r²SCAN run on Ag3CuS2 in I41/a finished: calculated smallest direct gap = 1.374 eV [experiment: Ag3CuS2 (jalpaite, I41/amd): optical gap 1.05 eV (optical reflectance)]
DD-r2SCANH run on C3H6Te in P2_1/c finished: calculated smallest direct gap = 2.548 eV
v2-sregTM run on Ba2LaTaO6 in R-3 (remark: doubtful: the cell's symmetry or starting geometry may have kept it from a lower structure) finished: calculated smallest direct gap = 3.908 eV
HSE run on InSnO3 in P-31m, (0001)-plane biaxial strain: -2.4%, cell clamped out of plane finished: calculated smallest direct gap = 2.925 eV, median energy of optical transitions = 8.322 eV
HSE12s run on ordered RaSrSi0.5Ge0.5 in P-4m2, lattice fixed to that of Ba2Sr2SiGe finished: calculated smallest direct gap = 0.386 eV
HSE run on ordered In0.6Al0.4P0.6As0.4 in R3m finished: calculated smallest direct gap = 1.471 eV
WC run on SrLiBi in P-6m2 finished: calculated smallest direct gap = 0.441 eV
r²SCAN run on Cd7Se3Te4 in R3m, +3.6% [1-100]/[0001] shear strain finished: calculated smallest direct gap = 0.581 eV
DSH run on CdHgZn2S4 in I-42m finished: calculated smallest direct gap = 2.313 eV
HSE12s run on YCuSe2 in C2/m finished: calculated smallest direct gap = 2.237 eV, directionally averaged hole effective mass (harmonic mean) = 0.604 m_0
HSE run on Cu2CdO4 in I4_1/a, +1.5% (001) biaxial strain finished: calculated smallest direct gap = 1.748 eV, strain energy = 2.226 meV/atom, average in-plane normal stress (+ tensile, − compressive) = 2.596 GPa
HSE run on RbLiTiF6 in P312 finished: calculated smallest direct gap = 7.296 eV
TPSSh run on Sr2CdH6 in I4/mmm finished: calculated smallest direct gap = 3.029 eV
r2SCAN+D3(BJ) run on Ga5H9 in I4mm, under 0.5 GPa finished: calculated smallest direct gap = 2.686 eV
HSEsol run on ordered FeSi4As1.5P2.5 in P1, P1-ordered, unlike-pair fraction 42% finished: calculated smallest direct gap = 1.926 eV
GW (G0W0@HSE06) run on ordered Mg0.5Zn0.5S in R3m finished: calculated smallest direct gap = 4.310 eV
HSE run on CdZn2O3 in P3m1, +2.25% (10-10) biaxial strain finished: calculated smallest direct gap = 1.058 eV
HSE run on Ge6SnTe8 in R-3, +2.25% shear strain between [11-20] and [0001] finished: calculated smallest direct gap = 0.499 eV
GGA-PBEsol run on Ba2SiTeSe3 in P2_1/m finished: calculated smallest direct gap = 1.720 eV
r2SCANh run on α-Mg2C3, -1% (001) biaxial strain finished: calculated smallest direct gap = 3.733 eV
revTPSS run on CO2 in P4_2/mnm finished: calculated smallest direct gap = 7.392 eV
r²SCAN run on Ba2GeS3 in C2/c, lattice fixed to that of Sr2GeS3 finished: calculated smallest direct gap = 2.122 eV
HSE run on Hg2GeTe4 in I-4, (100)-plane biaxial strain: -3%, cell clamped out of plane finished: calculated smallest direct gap = 0.778 eV, strain energy = 12.17 meV/atom, average in-plane normal stress (+ tensile, − compressive) = -2.079 GPa [experiment: unstrained Hg2GeTe4 (I-4): band gap 0.4 eV (polycrystal, Goldsmid-Sharp estimate from the measured Seebeck maximum)]
HSE run on Li2TlGaSe4 in I-42m, +1.5% [001]/[110] shear strain finished: calculated smallest direct gap = 1.585 eV, directionally averaged hole effective mass (harmonic mean) = 0.435 m_0, strain energy = -0.172 meV/atom, shearing stress (τ) = 0.279 GPa
GW (G0W0@HSE06) run on Ag2CdGeS3Te in Cm finished: calculated smallest direct gap = 1.440 eV
r2SCAN+D3(BJ) run on BiSeCl in P2_1/m finished: calculated smallest direct gap = 1.913 eV
HSE06+D3(BJ) run on C14H16Cl2N2O6 in P-1, (100)-plane biaxial strain: +2.4%, cell clamped out of plane finished: calculated smallest direct gap = 2.502 eV, directionally averaged hole effective mass (harmonic mean) = 5.022 m_0
HSE06+D3 run on PbFCl-type BiOBr, -4.5% (001) biaxial strain finished: calculated smallest direct gap = 4.246 eV, median energy of optical transitions = 7.101 eV, strain energy = 46.33 meV/atom, average in-plane normal stress (+ tensile, − compressive) = -7.858 GPa [experiment: unstrained BiOBr (P4/nmm): smallest direct gap 3.0 eV (293 K, optical absorption)]
HSE run on Rb2InGaAs2O in Cm, at 4 GPa finished: calculated smallest direct gap = 2.019 eV
WC run on CaNa2I4 in C2/m finished: calculated smallest direct gap = 3.282 eV
M06-2X run on SiI4 in I-43m finished: calculated smallest direct gap = 5.678 eV, median energy of optical transitions = 10.93 eV
HSE run on C10HgMn2O10 in P-1, under 1.5 GPa finished: calculated smallest direct gap = 3.841 eV